We ran GGA-PBEsol on rhombohedral CaSc4NiO8 (space group R3m, no. 160) and found that its largest spin moment on one atom is 1.540 μB.

We ran GGA-PBEsol on tetragonal Rb3Mn2Br7(100) (space group I4/mmm, no. 139) (slab thickness = 7.9 Å) (remark: not the ground state) and found that its largest spin moment on one atom is 4.475 μB.

We ran vdW-DF on Rb2MgMnF6 (space group Fm-3m) and found that its largest spin moment on one atom is 4.613 μB.

We ran HSE06 on Sb substituting for Zn (site 1 of 2) in CdZn3Se4 (space group P-4m2) (4.17% Sb) and found that its largest spin moment on one atom is 0.015 μB.

When cupric molybdate-III (space group P-1, no. 2) is calculated with TM (remark: not the ground state), the largest spin moment on one atom is 0.637 μB.

We ran vdW-DF-C09 on rhombohedral AgCuF6(10-10) (space group R-3, no. 148) (slab thickness = 4.5 Å) and found that its largest spin moment on one atom is 0.000 μB.

We ran PBEsol+U on orthorhombic K2AuCoO4 (space group Amm2, no. 38) and found that its largest spin moment on one atom is 2.893 μB.

When monoclinic NiVO4(110) (space group C2/c, no. 15) (slab thickness = 13.6 Å) is calculated with GGA-PBEsol, the largest spin moment on one atom is 1.157 μB.

We ran HSE06 on orthorhombic Co5Ag3 (space group Cmmm, no. 65) and found that its largest spin moment on one atom is 2.095 μB.

When tetragonal Mn5NiS8 (space group I-4m2, no. 119) is calculated with HSE12s, the largest spin moment on one atom is 4.098 μB.

We ran GGA-PBEsol on rhombohedral CdOsF6 (space group R-3, no. 148) (remark: doubtful: differences from other cells or methods may come from unequal k-meshes, smearings or other settings) and found that its largest spin moment on one atom is 1.152 μB.

We ran r²SCAN on orthorhombic barium cobaltate(010) (space group Cmcm, no. 63) (slab thickness = 9.6 Å) and found that its largest spin moment on one atom is 2.020 μB.

We ran TM on the point defect Hg_Al in monoclinic Ga2AlAsSe3 (space group Cm, no. 8) (1 out of 6) (remark: doubtful: the run may have ended in a false, metastable or unconverged electronic or spin state) and found that its largest spin moment on one atom is 0.112 μB.

We ran r²SCAN+rVV10 on monoclinic Sr3CuPtO6 (space group C2/c, no. 15) (remark: not the ground state) and found that its largest spin moment on one atom is 0.634 μB.

When the point defect Re_Mg in orthorhombic magnesium silicon nitride (space group Pna2_1, no. 33) (Re doping level: 25%) is calculated with r²SCAN0 (remark: doubtful: differences from other cells or methods may come from unequal k-meshes, smearings or other settings), the largest spin moment on one atom is 0.481 μB.

We ran r²SCAN+rVV10 on trigonal Cu2FeAlO4(10-10) (space group P-3m1, no. 164) (slab thickness = 9.8 Å) and found that its largest spin moment on one atom is 3.984 μB.

When monoclinic V2Ti2O7 (space group C2/m, no. 12) is calculated with r²SCAN+D3(BJ)-ATM, the largest spin moment on one atom is 1.628 μB.

When a thin film exposing the (001) face of neodymium monotelluride (approx. thickness 10 Å, Mn instead of the outermost Nd) is calculated with GGA-PBEsol, the largest spin moment on one atom is 4.333 μB.

When tetragonal TiTaNb2Co8 (space group P-4m2, no. 115) is calculated with MS0 (remark: doubtful), the largest spin moment on one atom is 1.170 μB.

We ran r²SCAN on monoclinic RbTiSe2 (space group C2/c, no. 15) and found that its largest spin moment on one atom is 0.860 μB.

When the neutral point defect H_i in rhombohedral MnPt3Sb8 (space group R-3, no. 148) (supercell size: 24 atoms) is calculated with r²SCAN (remark: not the ground state; doubtful: the result may have an error that comes from the set-up or the analysis), the largest spin moment on one atom is 3.600 μB.

When tetragonal MgNiN(110) (space group P4/mmm, no. 123) (slab thickness = 11.0 Å) is calculated with HSE06 (remark: doubtful), the largest spin moment on one atom is 0.878 μB.

Experiment gives Sr2CoTeO6 (P21/c) an ordered moment of 2.25 μB (for Co, 4 K, neutron powder diffraction). We ran GGA-PBEsol on double perovskite Sr2CoTeO6 and found that its largest spin moment on one atom is 2.498 μB.

We ran rVV10+SOC on a sheet of GdSI (space group Pmmn) (2 layers) and found that its largest spin moment on one atom is 6.718 μB and its largest orbital moment on one atom, in size is 0.035 μB.